| Crystal | Space group | Case | Theory | Remark | Result | measured |
|---|---|---|---|---|---|---|
| B2 Hg1 O6 Sr2 | R-3m | (0001)-plane biaxial strain: -3% | HSE06@PBE | - | calculated E_gap 3.10 eV | - |
| In1 S1 Sb1 Te2 | R3m | - | LDA (VWN) | doubtful: the gap is so narrow that the bands may be crossed or inverted | calculated E_gap 0.04 eV | - |
| ordered InP0.5As0.5 | P-4m2 | (100)-plane biaxial strain: -2% | PET-OMat-S (machine-learned potential) | - | E_strained − E_unstrained 7.504 meV atom⁻¹; mean in-plane normal stress in the tension-positive convention -2.179 GPa | - |
| cubic calcium titanate | - | - | GW (G₀W₀@LDA) | - | calculated minimum direct energy gap 3.957 eV | CaTiO3 (orthorhombic perovskite, Pnma): smallest direct gap = 3.5 eV (Gamma-Gamma, approximate) |
| CoPdB | Fdd2 | - | DFT (PBE) | - | ΔHf -0.18 eV per atom | - |
| rock-salt tin selenide | - | (110)-plane biaxial strain: -2.4% | DFT-LDA | - | E_strained − E_unstrained 12.00 meV atom⁻¹; mean in-plane normal stress in the tension-positive convention -3.041 GPa | - |
| CoCu2Al3 | Fmm2 | at 5 GPa | CHGNet 0.3.0 (machine-learned potential) | doubtful: it relaxed to a cell whose proportions differ from the given one's by over 8% | volume 13.2 A^3/atom | - |
| Hf3 N2 O3 | Cmcm | at a pressure of 4 GPa | DFT (PBE) | - | calculated minimum direct energy gap 3.467 eV | - |
| ordered Sn0.5Si0.5O2 | I4_1md | lattice fixed to that of GeSiO4 | DFT (PBEsol) | without LO-TO splitting | maximum zone-center phonon frequency (no LO-TO splitting) 1055 1/cm | - |
| Ag1 Cu2 Ni1 | I-4m2 | uniaxial ε_[110] = +2.4%, ε⊥ = 0 | DFT (PBEsol) | - | DOS within ~0.2 eV of EF 0.477 states/eV per atom; Fermi velocity averaged over the Fermi surface 5.635 10⁵ m/s; E_strained − E_unstrained 4.806 meV atom⁻¹; stress along the uniaxial loading direction (positive for tension) 5.209 GPa | - |
| P2 Ta1 V1 | Pmm2 | - | DFT (PBEsol) | - | volume 14.2 A^3/atom | - |
| In1 Li2 Sb1 | P4/mmm | - | DFT (PBEsol) | without LO-TO splitting | maximum zone-center phonon frequency (no LO-TO splitting) 284 1/cm | - |
| CuCoNiO4 | Pnma | - | r2SCAN meta-GGA | - | magnetization M 0.28 μB/atom | - |
| Pb4 S5 Sn1 | Immm | - | PET-OMAD-S (machine-learned potential) | - | lowest Γ-point phonon frequency excluding acoustic modes (imaginary reported as negative) -70.27 1/cm | - |
| S1 Se1 Zr1 | - | atomically thin sheet, in-plane strain: -1.6%, biaxial | GLLB-SC | - | harmonic mean of the directional hole effective masses 0.240 m_e | - |
| Co2 O8 Ti1 W1 | Amm2 | lattice fixed to that of Co2ZrWO8 | HSE06 hybrid DFT | - | largest on-site spin moment 2.950 μB | - |
| Mo1 S2 Se2 W1 | P-6m2 | uniaxial ε_[1-100] = +1%, ε⊥ = 0 | DFT-LDA | - | harmonic mean of the directional hole effective masses 0.698 m_e; E_strained − E_unstrained 1.298 meV atom⁻¹; stress along the uniaxial loading direction (positive for tension) 2.255 GPa | - |
| Mg1 Ni1 O4 Pd2 | C2/m | - | DFT (PBEsol) | - | calculated E_gap 0.00 eV | - |
| hexagonal close-packed yttrium | - | - | DFT (PBEsol) | - | volume 31.2 A^3/atom | volume = 33.79 Å³/atom (diffraction) |
| B1 zinc oxide | - | (001)-plane biaxial strain: +1.5% | DFT (PBE) | doubtful | calculated E_gap 0.57 eV | unstrained ZnO (phase not stated): band gap = 3.37 eV (bulk literature value) |
| CsRbPb2Cl6 | P4/mmm | - | DFT (PBE) | - | calculated E_gap 2.11 eV | - |
| ordered Hg0.5Zn0.5S | R3m | - | DFT-LDA | - | lowest Γ-point phonon frequency excluding acoustic modes (imaginary reported as negative) 35.57 1/cm | - |
| Mn1 Ni2 Sb1 | P6_3/mmc | - | SevenNet-0 (machine-learned potential) | - | bulk modulus B 119 GPa | - |
| Sn2C3 | R3m | - | SCAN | - | DOS within ~0.2 eV of EF 0.152 states/eV per atom | - |